Within the RPA on formation and cohesion (on PBEsol's orbitals), MoCoB (molybdenum cobalt boride) (space group Pnma) (remark: from ferromagnetic hcp Co) is found to have an E_f (RPA) of -0.42 eV/atom.

Within the RPA on formation and cohesion (on PBEsol's orbitals), Ruddlesden-Popper strontium orthotitanate (remark: from hcp Ti) is found to have an E_f (RPA) of -3.28 eV/atom. As measured, it has a formation enthalpy of -2287.4 kJ/mol (298 K).

Ge1 N2 Sr1 (space group I-42d) was studied in the RPA on formation and cohesion (on PBEsol's orbitals), where its E_f (RPA) equals -0.64 eV/atom and its E_coh (RPA) equals 4.34 eV/atom.

Within the RPA on formation and cohesion (on PBEsol's orbitals), Sr2Sb (strontium antimonide) (space group I4/mmm) is found to have an E_f (RPA) of -0.98 eV/atom and an E_coh (RPA) of 2.88 eV/atom.

Within the RPA on formation and cohesion (on PBEsol's orbitals), Ca2Si (space group Fm-3m) is found to have an E_f (RPA) of -0.48 eV/atom and an E_coh (RPA) of 2.94 eV/atom. As measured, Ca2Si (Pnma) has a formation enthalpy of -168 kJ/mol (powder, 298 K, Knudsen effusion mass spectrometry and microbalance).

N3 Na1 Si2 (space group Cmc21) was studied in the RPA on formation and cohesion (on PBEsol's orbitals), where its E_f (RPA) equals -1.11 eV/atom and its E_coh (RPA) equals 5.13 eV/atom.

vacancy-ordered double perovskite cesium hexachlorotellurate was studied in the RPA on formation and cohesion (on PBEsol's orbitals), where its E_f (RPA) equals -1.47 eV/atom and its E_coh (RPA) equals 2.55 eV/atom.

Within the RPA on formation and cohesion (on PBEsol's orbitals), YZn2Ga2 intermetallic (space group I4/mmm) is found to have an E_f (RPA) of -0.51 eV/atom and an E_coh (RPA) of 2.80 eV/atom.

Cu3Au-type ScPt3 was studied in the RPA on formation and cohesion (on PBEsol's orbitals), where its E_f (RPA) equals -1.09 eV/atom. When it is measured, the formation enthalpy is -380 kJ/mol, or -0.98 eV/atom.

Within the RPA on formation and cohesion (on PBEsol's orbitals), IF7 (iodine heptafluoride) (space group Aea2) is found to have an E_f (RPA) of -1.19 eV/atom and an E_coh (RPA) of 1.84 eV/atom.

cubic Pt3Al was studied in the RPA on formation and cohesion (on PBEsol's orbitals), where its E_f (RPA) equals -0.74 eV/atom. As measured, Pt3Al (P4/mbm) has a formation enthalpy of -0.7255 eV/atom (quoted from the de Boer 1988 and Pretorius 1991 compilations).

Li4Ge (space group I4/m) was studied in the RPA on formation and cohesion (on PBEsol's orbitals), where its E_f (RPA) equals -0.32 eV/atom and its E_coh (RPA) equals 2.23 eV/atom.